First-principles data

Ru3 Si2 V1 (No. 123), neutral Ru-on-vanadium antisite, 24-atom supercell, elemental reference states by r²SCAN+rVV10 (remark: doubtful: it includes the strain energy of another functional's geometry) → defect formation energy 1.2 eV
Cr1 Mn1 O8 Sb2 (No. 65), neutral Cr-on-Sb antisite, 24 atoms per supercell by TM (remark: not the ground state) → net spin moment of the cell 15 μB, largest spin moment on one atom 3.129 μB
Al8 Pd4 Sr1 (No. 12), neutral Pd-on-Al antisite (10-fold site), 26 atoms per supercell by HSE → density of states within about 0.4 eV of the Fermi level 0.282 states/eV per atom
Sc1 Te4, (100) surface slab, ≈13 Å thick, Te → Se substitution at the outermost Te sites by HSE → work function 5.4 eV
Ti2NbRu3, (110) film, about 9 Å thick ({110} on the underlying cubic axes), with Co for the outermost Ru by HSE → density of states within about 0.2 eV of the Fermi level 0.442 states/eV per atom
C3 Ge2 Si3 (No. 5) by PET-OMAD-S+D3(BJ) (machine-learned potential) → shear modulus (Hill average) 112.7 GPa, Young's modulus (Hill average) 273.2 GPa, energy of mixing from Si5C3 and Ge5C3 in the I-42m structure 37.34 meV/atom, Poisson's ratio (Hill average) 0.212, Vickers hardness (empirical estimate) 17.01 GPa, longitudinal speed of sound in a polycrystal 8.497 km/s
Ba4PtO6 (R-3c), neutral Ba interstitial, 44-atom cell by DFT-LDA (remark: doubtful) → theoretical widest gap near the Fermi level 0.630 eV
Al1 Fe1 O4(110) surface (No. 109), 8.7 Å thin film by HSE (remark: not the ground state) → theoretical band gap 1.2 eV
Cu4In2SnSb (Pm) by r²SCAN → density of states within about 0.4 eV of the Fermi level 0.318 states/eV per atom, shear modulus (Hill average) 24.00 GPa, Young's modulus (Hill average) 65.31 GPa, highest zone-centre vibration of the computed cell 196.9 cm⁻¹, Poisson's ratio (Hill average) 0.361, longitudinal speed of sound in a polycrystal 3.635 km/s
Ge1 Si1 Sn2 (No. 186) by HSE → theoretical band gap 0.4 eV
β-WP₂ by r²SCAN → lattice constant a 3.180 Å, lattice constant b 11.18 Å, lattice constant c 4.994 Å [experiment: a = 3.165, c = 4.973 Å (beta, orthorhombic, Cmc21 setting, on the paper's own axes)]
Hf1 N2 Ti1 (No. 166), neutral Hf-on-Ti antisite, 28-atom supercell, elemental reference states by MACE-MPA-0 (machine-learned potential) → defect formation energy -0.1 eV
Mg3Y3AgZn2 (P31m), neutral Zn-on-Y antisite, 27-atom cell by HSE → density of states within about 0.4 eV of the Fermi level 0.587 states/eV per atom
Cu1 In2 Sb2(001) surface (No. 14), 5.6 Å thin film by HISS+SOC → theoretical band gap 0.0 eV
Li2 Na2 P2 Sr1 (No. 166) by HSE → lattice constant a 4.437 Å, lattice constant c 25.57 Å, density 2.393 g/cm³, mean distance to the nearest neighbour 2.762 Å, shortest distance between two atoms 2.563 Å
Mg1 Pd2 Sr1(112̄0) surface (No. 166), 4.5 Å thin film by HSE (remark: doubtful: it includes the strain energy of another functional's geometry) → surface energy 0.9 J/m²